{"formula": "Br4Cr4OS3", "case": "2D sheet, +0.5% equibiaxial in-plane strain", "xc": "HSE03", "net moment [μB/atom]": 1.00}
{"formula": "nichromite (Cr2NiO4)", "case": "ε_[001] = -0.75%, uniaxial", "xc": "LDA", "net moment [μB/atom]": 0.57, "experiment": "unstrained Cr2NiO4 (spinel, Fd-3m): saturation moment per atom 0.0457 μB"}
{"formula": "CoFe2Pt", "sg": "Pmmm", "xc": "GGA-PBEsol", "net moment [μB/atom]": 1.81}
{"formula": "NiO6Sr2Te", "sg": "I4/m", "xc": "r²SCAN", "remark": "not the ground state", "net moment [μB/atom]": 0.20}
{"formula": "Cl2FeH4O2", "sg": "C2/m", "case": "ε_biax = +1.5% in the (010) plane", "xc": "GGA-PBE", "net moment [μB/atom]": 0.44, "experiment": "unstrained Cl2FeH4O2 (C2/m): saturation moment per atom 0.4722 μB (in a saturating field, 4 K, static-field magnetization)"}
{"formula": "In2Ni2Sc", "sg": "P4/nmm", "xc": "GGA-PBE", "net moment [μB/atom]": 0.00}
{"formula": "CuNiAuZn", "sg": "F-43m", "case": "on the lattice of PdNiAuZn", "xc": "GGA-PBEsol", "net moment [μB/atom]": 0.00}
{"formula": "O6RuSr2Ti", "sg": "P4/mmm", "xc": "r²SCAN", "net moment [μB/atom]": 0.20}
{"formula": "NiO3Ti", "sg": "R3c", "xc": "GGA-PBE", "net moment [μB/atom]": 0.00, "experiment": "NiO3Ti (R-3): saturation moment per atom 0.446 μB (in a saturating field, 1.5 K, pulsed-field magnetisation)"}
{"formula": "CuMnO2", "sg": "P-1", "xc": "LAK", "net moment [μB/atom]": 0.00}
{"formula": "C2Cr3Mn3Zn2", "sg": "P-4m2", "case": "ε_biax = -0.75% in the (110) plane", "xc": "GGA-PBEsol", "net moment [μB/atom]": 1.07}
{"formula": "Fe9Co5Ni2", "sg": "P4/mmm", "xc": "GGA-PBEsol", "net moment [μB/atom]": 2.15}
{"formula": "AlFeLa2O6", "sg": "Fm-3m", "xc": "TPSS", "remark": "not the ground state", "net moment [μB/atom]": 0.33}
{"formula": "L12 NiPt3", "sg": "Pm-3m", "xc": "r²SCAN", "remark": "not the ground state; doubtful", "net moment [μB/atom]": 0.44}
{"formula": "Mn2O6TiZr", "sg": "R3", "case": "ε_biax = +3.6% in the (0001) plane", "xc": "GGA-PBEsol", "remark": "not the ground state", "net moment [μB/atom]": 1.00}
{"formula": "Co2Cu4PdPt", "sg": "P4mm", "case": "ε_biax = +1.5% in the (001) plane", "xc": "GGA-PBE", "net moment [μB/atom]": 0.48}
{"formula": "Mn2NiSn", "sg": "Ama2", "xc": "LAK", "net moment [μB/atom]": 1.85, "experiment": "Mn2NiSn (alloy, Fm-3m): saturation moment per atom 0.7 μB (3 K, SQUID M(H) extrapolated from 7 T to zero field)"}
{"formula": "CoMn2Ni", "sg": "Pmmm", "xc": "LDA", "remark": "not the ground state", "net moment [μB/atom]": 0.00}
{"formula": "Ni", "sg": "Fm-3m", "xc": "LDA", "net moment [μB/atom]": 0.57, "experiment": "saturation moment per atom 0.6 μB (bulk)"}
{"formula": "CdMn2O3", "sg": "C2/m", "case": "magnetic moments reversed on every other (010) plane", "xc": "GGA-PBEsol", "net moment [μB/atom]": 0.00}
{"formula": "AlCo2Cu2In", "sg": "P-6m2", "xc": "LDA", "net moment [μB/atom]": 0.28}
{"formula": "Cr2MnAl3O9", "sg": "P21", "xc": "PBE+U", "net moment [μB/atom]": 0.27}
{"formula": "CoCuPt", "sg": "P3m1", "case": "ε_biax = +3% in the (0001) plane", "xc": "GGA-PBEsol", "net moment [μB/atom]": 0.67}
{"formula": "CuO2Sn", "sg": "Imma", "case": "ε_biax = -1% in the (100) plane", "xc": "GGA-PBEsol", "net moment [μB/atom]": 0.07}
{"formula": "Cr3MnTe4", "sg": "P2/m", "xc": "LDA", "net moment [μB/atom]": 1.73}
{"formula": "Ti4Cu5Ni", "sg": "P4/mmm", "case": "on the lattice of Ti4Co5Ni", "xc": "GGA-PBE", "remark": "doubtful", "net moment [μB/atom]": 0.28}
{"formula": "Pb3TiV", "sg": "Cmce", "xc": "GGA-PBE", "net moment [μB/atom]": 0.00}
{"formula": "Co2CuO4", "sg": "R3m", "case": "ε_[0001] = +2%, uniaxial", "xc": "GGA-PBEsol", "net moment [μB/atom]": 0.15}
{"formula": "CoAg2Al2", "sg": "R-3m", "case": "spins ferromagnetic", "xc": "LAK", "net moment [μB/atom]": 0.23}
{"formula": "HfS6VZr", "sg": "P3m1", "xc": "BLYP", "net moment [μB/atom]": 0.18}
{"formula": "CdF7Na2V", "sg": "Imma", "xc": "PBE+U", "net moment [μB/atom]": 0.18}
{"formula": "B2 MnNi", "sg": "Pm-3m", "case": "ε_[111] = -4.5%, uniaxial", "xc": "GGA-PBEsol", "net moment [μB/atom]": 2.13}